{"compound": "VSSe", "space_group": "P-3m1", "method": "DFT (PBE)", "computed Eg [eV]": 0.00}
{"compound": "MgGeO2", "space_group": "Cm, no. 8", "method": "HSEsol", "computed Eg [eV]": 2.14}
{"compound": "tin dioxide", "space_group": "P3_221, no. 154", "method": "HSE03", "computed Eg [eV]": 3.15, "observed": "SnO2 (phase not stated): band gap = 3.6 eV (bulk, approximate)"}
{"compound": "Ge5Si11", "space_group": "Pm, no. 6", "system": "biaxially strained by -1% in the (010) plane", "method": "r2SCAN0", "computed Eg [eV]": 1.50}
{"compound": "trigonal platinum dibismuthide", "space_group": "P31m, no. 157", "system": "under biaxial strain of +2.4% in the (0001) plane, other dimensions fixed", "method": "DFT (PBEsol)", "computed Eg [eV]": 0.00, "observed": "unstrained PtBi2 (trigonal layered, P31m): band gap = 0 eV (metallic, no gap)"}
{"compound": "GeSi2O6", "space_group": "C2, no. 5", "system": "[100] axis strained uniaxially by -1.2%", "method": "HSE06 hybrid DFT", "computed Eg [eV]": 6.53}
{"compound": "gray selenium", "system": "[11-20] axis strained uniaxially by -1.5%", "method": "rev-vdW-DF2", "remark": "doubtful: it relaxed to a cell whose proportions differ from the given one's by over 8%", "computed Eg [eV]": 0.41, "observed": "unstrained Se (gray, helical chains, P3121): band gap = 1.84 eV"}
{"compound": "LaBiAl2O6", "space_group": "I-42m, no. 121", "method": "HSE06 hybrid DFT", "computed Eg [eV]": 3.69}